Compound; Space group; Case; expt.; Theory; Result
HgAl2S4; I-4; -; -; DFT-r2SCAN; formation energy -1.0 eV per atom
Sc(SCN)Cl2; P-1; -; -; r2SCAN+D4; formation energy -1.3 eV per atom
Li3GeO; P4/mmm; -; -; DFT-r2SCAN; "mass per unit volume 2.99 g/cm3; E_coh 3.37 eV per atom; N(EF) 0.279 per eV per atom"
Ti2BC; R-3m; -; -; DFT-r2SCAN; magnetization M 0.0 μB per atom
Cs2WTe4; P2_1/m; -; -; r2SCAN+rVV10; computed Eg^dir 1.11 eV
HgBeCl4; P4_2/m; -; -; a learned potential, harmonic, on a structure that the potential relaxed and DFT didn't; "lowest zone-center optical phonon frequency (MLIP, imaginary shown as negative) 19 cm⁻¹; ML-potential frequency of the top Gamma-point phonon excluding the LO shift 711 cm⁻¹; phonon ω_min over cell-doubling q (ML potential, < 0 if imaginary) 10 cm⁻¹; imaginary soft-mode frequency from an ML potential (most negative value, 0 if none) 0 cm⁻¹; highest phonon frequency from a machine-learned interatomic potential 711 cm⁻¹; average phonon frequency from a machine-learning interatomic potential 217 cm⁻¹"
SnBr2; Pnma; -; -; rev-vdW-DF2; magnetization M 0.0 μB per atom
Zr2O3(C4O4); Cmmm; -; -; r2SCAN+rVV10; V/N 15 Å³/atom
Cs3ZnAlO4; C2; -; -; DFT-r2SCAN; "mass per unit volume 4.88 g/cm3; energy above the lowest-energy combination of other phases 17 meV/atom; E_coh 4.06 eV per atom"
KVWO6; P4_1; -; -; DFT-HSE06; computed band-gap energy 3.9 eV
LiNbOCl4; C2; -; -; r2SCAN+D4; "mass per unit volume 2.85 g/cm3; energy above the lowest-energy combination of other phases 35 meV/atom"
K2Li2HfTe4; C2/m; start: r²SCAN; -; GW (G0W0@r2SCAN); computed band-gap energy 1.6 eV
Cs2HfI6; P-3m1; -; -; r2SCAN+rVV10; "m*_DOS,e 4.18 m_0; lightest principal electron mass 1.63 m_0; maximum directional electron effective mass 2.93 m_0; interband spacing to the next-higher band at the electron band edge 0.16 eV; hole DOS mass 2.36 m_0; smallest principal effective mass of holes 1.21 m_0"
KAlS2; Pna21; -; -; DFT-r2SCAN; magnetization M 0.0 μB per atom
SnP3; R-3m; -; -; DFT-PBEsol; "coherence length ξ of the defect-free superconductor 1340 nm; λ × mean-squared phonon energy 268 meV²; λL (clean limit) 67 nm; ω_log 17.7 meV"
TcAlGe; C2/m; -; -; DFT-r2SCAN; electron effective mass 0.51 m_0
NaH3S2; C2/m; -; -; r2SCAN+rVV10; magnetization M 0.0 μB per atom
CsI3; Pnma; -; volume 47.45 Å³/atom (diffraction); DFT-r2SCAN; V/N 50 Å³/atom
Zr3Pt; Pm-3n; -; -; r2SCAN+rVV10, for the best-conducting or the mean polarisation; first plasmon energy Ep (best-conducting or mean polarisation) 13.08 eV
Zr4B2SbTe; P-6m2; -; -; r2SCAN+rVV10; formation energy -0.9 eV per atom
Gd2Re2B2C; C2/m; -; -; DFT (LDA); "attenuation length at a wavelength of 30.4 nm from time-dependent DFT 22.0 nm; attenuation length at a wavelength of 58.4 nm from time-dependent DFT 9.8 nm; reflectance at a wavelength of 30.4 nm from time-dependent density functional theory 0.87 %; reflectance at a wavelength of 58.4 nm from time-dependent density functional theory 7.2 %"
Sr2As; I4/mmm; -; -; DFT-r2SCAN; "mass per unit volume 4.21 g/cm3; energy above the lowest-energy combination of other phases 88 meV/atom; E_coh 3.20 eV per atom; N(EF) 0.24 per eV per atom"
KLaRu4P4; P4/mmm; -; -; DFT-r2SCAN; "mass per unit volume 6.16 g/cm3; energy above the lowest-energy combination of other phases -12 meV/atom; E_coh 5.31 eV per atom; N(EF) 0.30 per eV per atom"
Ba2Ga3Al; Cm; -; -; PBEsol with the coupling to phonons; electronic heat capacity coefficient γel 2.91 mJ/(mol K²)
BaBiI; I4/mmm; -; -; r2SCAN+rVV10; V/N 38 Å³/atom
β-In2Se3; R-3m; -; "In2Se3 (hexagonal): density 5.8 g/cm³ (298 K); In2Se3 (phase not stated): cohesive energy 3.05 eV per atom (heats of formation)"; r2SCAN+rVV10; "mass per unit volume 6.09 g/cm3; energy above the lowest-energy combination of other phases 14 meV/atom; E_coh 3.34 eV per atom"
KOCN; Ima2; -; -; r2SCAN+rVV10; V/N 15 Å³/atom
K2PtP2; Cmcm; -; -; DFT-r2SCAN; electronic dielectric constant 8.24
YPt3H3; P6_3/mmc; -; -; DFT-r2SCAN; V/N 12 Å³/atom
Zn2PdO3; P4_2/mmc; -; -; DFT-r2SCAN; V/N 12 Å³/atom
spinel Y2CdSe4; -; -; -; r2SCAN+rVV10; V/N 28 Å³/atom
Na2MgSn; P6_3/mmc; -; -; r2SCAN+rVV10, averaged at 300 K; direction-averaged hole mass 0.52 m_0